First-principles data

palladium manganese oxide (PdMnO<sub>2</sub>) [R-3m, rhombohedral]; HSE (remark: doubtful: the run may have ended in a false, metastable or unconverged electronic or spin state); theoretical energy band gap 0.00 eV
Ga<sub>4</sub>Al<sub>2</sub>AsSb<sub>5</sub> [P3m1, trigonal]; LDA; theoretical energy band gap 0.00 eV
CsRbLi2Hg2Te4 [Cmm2]; HSE; theoretical energy band gap 2.38 eV
intermetallic MgPt<sub>2</sub>Ni [Cmmm, orthorhombic], shear strain of +2.25% between the [010] and [100] directions; LDA; theoretical energy band gap 0.00 eV
Pb<sub>4</sub>GeS<sub>3</sub>Se<sub>2</sub> [I4mm, tetragonal]; DD-r2SCANH; theoretical energy band gap 1.05 eV
ThNBr [P4/nmm, tetragonal], (001) plane strained biaxially by -1.5%; r2SCAN+D3(BJ); theoretical energy band gap 2.83 eV
intermetallic TaIn<sub>3</sub> [I4/mmm, tetragonal]; GGA-PBEsol; theoretical energy band gap 0.00 eV
In3NAs2 [Imm2]; optB88-vdW; theoretical energy band gap 0.00 eV
strontium copper oxide (SrCu<sub>2</sub>O<sub>3</sub>) [Cmmm, orthorhombic]; MN12-L; theoretical energy band gap 0.00 eV
intermetallic PtAl<sub>4</sub>Ga [P4/mmm, tetragonal]; GGA-PBEsol; theoretical energy band gap 0.00 eV
TaZrN2 [P-62m], on the lattice of TaNbN2; rMS-RPBEl; theoretical energy band gap 0.00 eV
ZrAuGa [F-43m]; HSE; theoretical energy band gap 0.92 eV
fluorite-type PtAl2 [Fm-3m], +2.4% uniaxial strain along [111]; HSE; theoretical energy band gap 0.00 eV; vs measured: unstrained PtAl2 (Fm-3m): band gap = 0 eV (a metal, no gap)
orthorhombic AgAlO<sub>2</sub>, +1.5% axial strain in the [001] direction; GGA-PBEsol; theoretical energy band gap 0.78 eV; vs measured: unstrained AgAlO2 (Pna21): band gap = 2.95 eV (powder)
Sr4Br3Cl5 [Pm], +3.6% shear strain between [100] and [010]; DSH; theoretical energy band gap 8.04 eV
Ge<sub>3</sub>TaC [Pm-3m, cubic]; HISS; theoretical energy band gap 0.00 eV
lead tin sulfide (Pb<sub>3</sub>SnS<sub>4</sub>) [C2/m, monoclinic], +1.5% (001) biaxial strain, out-of-plane dimension fixed; HSE; theoretical energy band gap 0.65 eV
KRb3Cl4F4 [Amm2]; WC; theoretical energy band gap 2.81 eV
intermetallic Mo<sub>3</sub>Cr [Immm, orthorhombic], (001) plane strained biaxially by +2%; HSE; theoretical energy band gap 0.00 eV
GeAl<sub>2</sub>O<sub>4</sub> [Ama2, orthorhombic]; RS-DDH; theoretical energy band gap 6.56 eV
Sr<sub>4</sub>GeTe<sub>5</sub> [I4/mmm, tetragonal], lattice fixed to that of Sr<sub>4</sub>SnTe<sub>5</sub>; optB86b-vdW; theoretical energy band gap 1.05 eV
Hf2MoTiN2 [Amm2]; HSE; theoretical energy band gap 0.00 eV
CsBrCl<sub>2</sub> [R-3m, rhombohedral]; HSE; theoretical energy band gap 3.70 eV
intermetallic CaGa<sub>3</sub>Al<sub>4</sub> [P4/mmm, tetragonal], lattice fixed to that of SrGa<sub>3</sub>Al<sub>4</sub>; GGA-PBEsol; theoretical energy band gap 0.00 eV
pyrite-type SiO<sub>2</sub>; revM11; theoretical energy band gap 12.94 eV; vs measured: SiO2 (amorphous, fused silica): band gap = 9.0 eV (298 K)
MgCu<sub>2</sub>GeTe<sub>3</sub>Se [Cm, monoclinic]; r²SCAN; theoretical energy band gap 0.37 eV
wurtzite BeTe [P63mc], -0.75% biaxial strain in the (11-20) plane; HSE; theoretical energy band gap 2.74 eV; vs measured: unstrained BeTe (zinc blende, F-43m): band gap = 2.8 eV (300 K, indirect, optical reflection)
zirconium silicide (ZrSi<sub>2</sub>) [P6<sub>4</sub>22, hexagonal]; HSE; theoretical energy band gap 0.00 eV; vs measured: ZrSi2 (phase not stated): band gap = 0 eV (metallic, no gap)
CeHCl<sub>2</sub> [P6<sub>3</sub>/mmc, hexagonal]; TM; theoretical energy band gap 0.00 eV
antifluorite Na<sub>2</sub>S [Fm-3m, cubic]; HSEsol; theoretical energy band gap 3.43 eV
Sr2PtGe [Amm2]; rev-vdW-DF2; theoretical energy band gap 0.00 eV
lanthanum lutetium oxide (LaLuO<sub>3</sub>) [P-6m2, hexagonal]; r²SCAN; theoretical energy band gap 2.24 eV; vs measured: LaLuO3 (Pnma): optical gap = 5.6 eV (at an unstated temperature, on a single crystal)